Computed values

According to optB88-vdW, Nb3Au2 (space group I4/mmm) has a volume of 18.0 Å³ per atom. Measurements on Nb3Au2 (I4/mmm) find a volume of 17.34 Å³/atom (diffraction).
At the r2SCAN meta-GGA level, BeZnGe2Sb4 (space group I-4) shows a lowest optical phonon at the zone centre (negative if imaginary) of 64.15 cm⁻¹.
According to HSE06 hybrid DFT, LiBaBi (space group P4/nmm) has a density of 6.010 g/cm³, a mean distance to the nearest neighbour of 3.158 Å, a lattice constant a of 5.029 Å, a lattice constant c of 7.720 Å and a mean distance from the Bi site to its 4 nearest neighbours of 2.995 Å.
According to DFT (PBEsol), Ba3Sr3S2Se4 (space group C2) has a bulk modulus of 44 GPa.